Na3AlF6 (P21/c) | OFR2 | E_form: -3.10 eV atom⁻¹ [measured: formation enthalpy = -3305.4 kJ/mol, or -3.4258 eV/atom (298 K)]
rock-salt LaSe (Fm-3m) | r2SCAN meta-GGA | E_form: -2.26 eV atom⁻¹ [measured: formation enthalpy = -405 kJ/mol (cubic, 298 K)]
eitelite Na2Mg(CO3)2 | r2SCANh | calculated smallest direct gap: 6.43 eV
α-Co2SiO4 | r2SCAN0 | calculated smallest direct gap: 5.67 eV
orthorhombic Al2W3O12 | revTPSS (remark: without LO-TO splitting) | highest-frequency Γ mode without LO–TO splitting: 1036 1/cm
rock-salt HfC (Fm-3m) | r2SCAN+D4 | lattice parameter a: 4.633 Å [measured: a = 4.63 Å (fcc, pyrolytic deposit)]
FeGe(OH)6 (P1) | r2SCAN meta-GGA | crystal cohesive energy: 4.07 eV atom⁻¹
rock-salt NbC (Fm-3m) | LAK | total magnetic moment per atom: 0.00 μB/atom
ScCo2 (Fd-3m) | B3LYP | E_form: -0.27 eV atom⁻¹ [measured: formation enthalpy = -97.5 kJ/mol (give or take 0.022, by direct synthesis calorimetry)]
KPb2Cl5 (P21/c) | vdW-DF-cx (remark: it relaxed far from the starting structure) | E_form: -1.53 eV atom⁻¹
KEuPSe4 (P21/m) | B3LYP | volume: 33.2 A^3/atom [measured: volume = 29.30 Å³/atom (173 K, diffraction)]
rhombohedral LiNbO3 (R3c) | r2SCAN+D3 | shear modulus (isotropic average): 70.8 GPa | isotropic Young's modulus: 178 GPa | effective isotropic Poisson ratio: 0.257 | c11: 216 GPa | c12: 65.8 GPa | c13: 73.1 GPa [measured: shear modulus = 68 GPa, Young's modulus = 170 GPa, Poisson's ratio = 0.25, C11 = 203 GPa (trigonal, 298 K), C12 = 53 GPa (trigonal, single crystal, 298 K), C13 = 75 GPa (single crystal, constant field)]